Simulation summary

[DFT-PBEsol] monoclinic Sn2Si3 [Cm], -2% equibiaxial strain in (001) (remark: doubtful): density of states within about 0.2 eV of the Fermi level = 0.121 states/eV per atom
[DFT-PBE] monoclinic Sn3GeO8 [C2/m], +2% equibiaxial strain in (001): calculated band gap = 0.6 eV
[SevenNet-l3i5 (machine-learned potential)] Sn3SiC4 [P-43m], +0.8% biaxial strain in the (001) plane: energy relative to the unstrained cell = 1.087 meV/atom, mean in-plane stress, positive in tension = 1.470 GPa
[CHGNet 0.3.0 (machine-learned potential)] wurtzite silicon carbide: volume = 11 Å³/atom [measured: volume 10.34 Å³/atom (diffraction)]
[DFT-PBEsol] trigonal Mn2NiS2Se [P3m1], +1% equibiaxial strain in (11-20) (remark: doubtful): volume = 15 Å³/atom
[DFT-PBE] alpha-tellurium dioxide: volume = 16 Å³/atom [measured: volume 14.70 Å³/atom (diffraction)]
[DFT-PBE] Mn2FeCo [P4mm], -1.5% biaxial strain in the (110) plane: volume = 11 Å³/atom
[DFT-r2SCAN] paraelectric hexagonal YGaO3: volume = 12 Å³/atom
[DFT-PBE] rhombohedral InGa5N6 [R3]: lattice constant a = 5.682 Å, lattice constant c = 15.99 Å, density = 6.100 g/cm³, mean distance to the nearest neighbour = 1.984 Å, shortest distance from In to its first shell of neighbours = 2.144 Å, longest distance from In to its first shell of neighbours = 2.147 Å
[DFT-PBE] 4Hb-tantalum diselenide, -2.4% equibiaxial strain in (0001): density of states within about 0.4 eV of the Fermi level = 0.500 states/eV per atom
[PET-OMAD-S+D3(BJ) (machine-learned potential)] boron phosphide (BP), isolated sheet: mean in-plane Young's modulus of the sheet = 130.8 N/m
[DFT-PBE] orthorhombic ZnGePAs [I212121], +1% axial strain in the [010] direction: energy relative to the unstrained cell = 0.512 meV/atom, uniaxial stress, positive in tension = 0.791 GPa